First-principles data

revTPSS run on Cd2BeSeTe2 (P3m1) finished: m_e* = 0.11 mₑ
WC run on Fe8SbAs2P (Imm2, no. 44) finished: density of states within about 0.4 eV of the Fermi energy = 0.966 states/eV per atom, spin polarization around the Fermi energy = -48.31 %, highest spin moment of any atom = 2.370 μB
N12 run on chalcopyrite copper indium diselenide, (110) plane strained biaxially by +2.4% finished: lowest zone-center optical phonon frequency (negative if imaginary) = 62.65 cm-1
r2SCAN run on Fr2Mn2BrCl5 (Amm2, no. 38), ε_[100] = +0.8%, uniaxial (remark: not the ground state) finished: lowest zone-center optical phonon frequency (negative if imaginary) = 24.47 cm-1
HISS run on YCuMnGe2 (I-4m2), +1.5% uniaxial strain along [110] finished: net magnetization = 0.82 μB per atom
HSE06+D3(BJ) run on GaS (gallium(II) sulfide) (R-3m, no. 166) finished: average volume per atom = 20.9 Å^3/atom; vs measured: GaS (P63/mmc): volume 21.57 Å³/atom (diffraction)
r2SCAN+D3(BJ) run on ScInS3 (P2_1/m, no. 11), under uniaxial strain of +1.5% in the [010] direction, other dimensions fixed finished: energy relative to the unstrained structure = 1.558 meV/atom, σ (uniaxial, tension positive) = 1.347 GPa
r2SCAN run on Cs2K2BeAs2 (R-3m, no. 166) finished: directionally averaged hole effective mass (harmonic mean) = 1.619 mₑ